ZnAlAsSe in R3m, #160; GGA-PBEsol; theoretical smallest direct gap: 1.323 eV
La₂NbAsO₈ in I-4m2, #119, under biaxial strain of +2% in the (100) plane, other dimensions fixed; GW (G0W0@HSE06); theoretical smallest direct gap: 7.037 eV
ZnSiPSb in Cc, +1.5% biaxial strain in the (001) plane, other dimensions held; GGA-PBEsol; theoretical smallest direct gap: 0.740 eV
InAl₅PAs₅ in Pmm2, #25, at 4 gigapascals; GGA-PBEsol; theoretical smallest direct gap: 1.188 eV
Ga₃AlPAs₃ in Pmm2, #25, (001) biaxial strain, ε = +3%; r²SCAN; theoretical smallest direct gap: 1.063 eV
LiAlO₂ in P4₁2₁2, #92; HSE; theoretical smallest direct gap: 6.563 eV
CsAg₂Cl₃ in Immm, #71, using the RbAg₂Cl₃ cell parameters; HSE; theoretical smallest direct gap: 3.721 eV
SnGeSe₄ in C2, #5; HSE; theoretical smallest direct gap: 2.463 eV
SrNbNO₂ in P4mm, #99, strained +4.5% in shear between [100] and [001]; GW (G0W0@PBE); theoretical smallest direct gap: 3.295 eV [measured: unstrained SrNbNO2 (perovskite, I4/mcm): band gap 1.8 eV (powder, UV-vis diffuse reflectance spectroscopy)]
BeCu₂GeSe₄ in I-42m, #121; r²SCAN (remark: doubtful: the gap is so narrow that the bands may be crossed or inverted); theoretical smallest direct gap: 0.080 eV
MgCN₂ in R-3m, #166, under biaxial strain of +2% in the (0001) plane, other dimensions fixed; HSE; theoretical smallest direct gap: 5.665 eV
MgGeP2 in P-4m2, -1.5% uniaxial strain along [100]; HSE; theoretical smallest direct gap: 1.070 eV; energy relative to the unstrained cell: 1.947 meV/atom; uniaxial stress, positive in tension: -1.853 GPa [measured: unstrained MgGeP2 (sphalerite, F-43m): band gap 2.0 eV]